First-principles data

C40 chromium disilicide was studied in PW91, where its atomic volume equals 12.0 Å3/atom. Measurements on it find a volume of 12.02 Å³/atom (diffraction).
Within PET-MAD-S 1.6 (machine-learned potential), C11b niobium disilicide in I4/mmm, #139 is found to have an atomic volume of 14.6 Å3/atom. When NbSi2 (P6222) is measured, the volume is 14.60 Å³/atom (diffraction).
Within DFT (PBEsol), NaLiTa2O6 in R3, #146 is found to have an atomic volume of 11.3 Å3/atom.
Within PW91, Pt2Al3 in P-3m1, #164 is found to have an atomic volume of 16.5 Å3/atom.